Simulation summary

Task: estimate the GGA-PBEsol result for Co2TaAl [P4/mmm] (constrained to the Ti2TaAl lattice).
Answer: C12 49.83 GPa, C13 7.94 GPa, C33 106.8 GPa, C44 34.25 GPa, maximum local spin moment 0.991 Bohr magnetons and Poisson's ratio (Hill) 0.184
Measurements on unstrained Co2TaAl (Fm-3m) find an ordered moment of 0.75 μB (for Co).

Task: estimate the r²SCAN result for FeH3 [Pm-3m].
Answer: C12 105.9 GPa, C44 128.9 GPa, maximum local spin moment 0.819 Bohr magnetons, Poisson's ratio (Hill) 0.232, speed of sound (longitudinal, polycrystalline) 8.685 km/s and vt (polycrystal) 5.133 km/s

Q: What does r²SCAN give for CrMn2Pt [Fm-3m] (constrained to the CrMn2Co lattice) (remark: doubtful)?
A: The C12 is 170.1 GPa, the C44 is 153.1 GPa, the maximum local spin moment is 3.789 Bohr magnetons and the Poisson's ratio (Hill) is 0.310.

Q: What does r²SCAN give for FeNi3 [I4/mmm]?
A: The C12 is 172.2 GPa, the C13 is 167.3 GPa, the C33 is 298.6 GPa, the C44 is 132.1 GPa, the maximum local spin moment is 3.134 Bohr magnetons and the Poisson's ratio (Hill) is 0.297.
In the lab, Fe0.25Ni0.75 (Pm-3m) shows an ordered moment of 3.1 μB (single crystal, for Fe, 300 K, atomically ordered, neutron scattering).

Task: estimate the GGA-PBEsol result for FeIr3 [Pm-3m] (constrained to the UIr3 lattice).
Answer: C12 75.55 GPa, C44 109.9 GPa, maximum local spin moment 3.157 Bohr magnetons, Poisson's ratio (Hill) 0.200, speed of sound (longitudinal, polycrystalline) 3.871 km/s and vt (polycrystal) 2.371 km/s

Task: estimate the GGA-PBEsol result for V3NbCo2 [P4/mmm].
Answer: C12 233.9 GPa, C13 151.0 GPa, C33 217.0 GPa, C44 53.59 GPa and Poisson's ratio (Hill) 0.440

Task: estimate the r²SCAN result for CoPtAs [F-43m] (constrained to the CoNiAs lattice).
Answer: C12 355.2 GPa, C44 71.81 GPa, maximum local spin moment 0.441 Bohr magnetons, Poisson's ratio (Hill) 0.447, speed of sound (longitudinal, polycrystalline) 5.453 km/s and vt (polycrystal) 1.685 km/s

Task: estimate the PBEsol+D3(BJ) result for NpSe [Pm-3m].
Answer: C12 76.05 GPa, C44 68.41 GPa, maximum local spin moment 3.851 Bohr magnetons, Poisson's ratio (Hill) 0.268, speed of sound (longitudinal, polycrystalline) 3.765 km/s and vt (polycrystal) 2.120 km/s
Experiment gives NpSe (Fm-3m) an ordered moment of 1.3 μB (for Np).

Q: What does GGA-PBEsol give for MnPtNi2 [P4/mmm]?
A: The C12 is 181.6 GPa, the C13 is 165.8 GPa, the C33 is 301.8 GPa, the C44 is 140.9 GPa, the maximum local spin moment is 3.264 Bohr magnetons and the MAE (positive for easy axis) is 0.604 meV per atom.

Task: estimate the BEEF-vdW result for FeCo2Pb [Fm-3m].
Answer: C12 110.7 GPa, C44 58.03 GPa, maximum local spin moment 3.000 Bohr magnetons, Poisson's ratio (Hill) 0.352, speed of sound (longitudinal, polycrystalline) 4.117 km/s and vt (polycrystal) 1.969 km/s

Task: estimate the GGA-PBEsol result for La2PtAuGa4Al8 [I4/mmm] (remark: doubtful).
Answer: C12 68.85 GPa

Q: What does GGA-PBEsol give for CrS [P63/mmc] (remark: not the ground state)?
A: The C12 is 35.13 GPa, the C13 is 65.11 GPa, the C33 is 216.4 GPa, the C44 is 110.5 GPa, the maximum local spin moment is 2.290 Bohr magnetons and the Poisson's ratio (Hill) is 0.177.
As measured, CrS (C2/c) has an ordered moment of 3.4 μB (for Cr, 77 K).

Q: What does GGA-PBEsol give for MnFe2Co [I4/mmm] (remark: doubtful)?
A: The C12 is 144.5 GPa, the C13 is 124.7 GPa, the C33 is 305.9 GPa, the C44 is 182.0 GPa, the maximum local spin moment is 2.243 Bohr magnetons and the Poisson's ratio (Hill) is 0.203.

Task: estimate the r²SCAN result for Hf2VRu [P4/mmm] (remark: not the ground state).
Answer: C12 86.52 GPa, C13 93.54 GPa, C33 273.2 GPa, C44 70.57 GPa, maximum local spin moment 2.042 Bohr magnetons and Poisson's ratio (Hill) 0.278

Q: What does r²SCAN give for Co2NiGa [P4/mmm] (constrained to the Pt2NiGa lattice)?
A: The C12 is 28.29 GPa, the C13 is 55.44 GPa, the C33 is 99.30 GPa, the C44 is 63.65 GPa, the maximum local spin moment is 1.853 Bohr magnetons and the Poisson's ratio (Hill) is 0.234.

Q: What does GGA-PBEsol give for FeCo2Ge [P4/mmm]?
A: The C12 is 91.06 GPa, the C13 is 197.5 GPa, the C33 is 267.8 GPa, the C44 is 127.6 GPa, the maximum local spin moment is 2.692 Bohr magnetons and the MAE (positive for easy axis) is -0.050 meV per atom.